- lithium indium selenide (LiInSe<sub>2</sub>) in No. 156: PET-MAD-S 1.6 (machine-learned potential) bulk modulus K 31 GPa
- L12 scandium trialuminide in No. 221: PET-OMat-S (machine-learned potential) bulk modulus K 83 GPa [measured: bulk modulus 91.5 GPa (L12 ordered cubic, 298 K)]